How well do first-principles methods describe half-Heusler TaCoSn (F-43m)?

Lattice constant a
- measured: 5.94 Å
- calculated, PBEsol: 5.89 Å
- calculated, r2SCAN: 5.922 Å

Lattice thermal conductivity at 300 K
- measured: 5.7 W/(m K) (thermal conductivity, 300 K, less the electrons' part)
- calculated, r2SCAN: 23 W/(m K)
- calculated, Boltzmann equation in r²SCAN: 23.2 W/(m K)
- calculated, PBEsol: 21.34 W/(m K)
- calculated, Boltzmann equation in r²SCAN+rVV10: 24.6 W/(m K)
- calculated, PET-OMat-S (machine-learned potential): 18.64 W/(m K)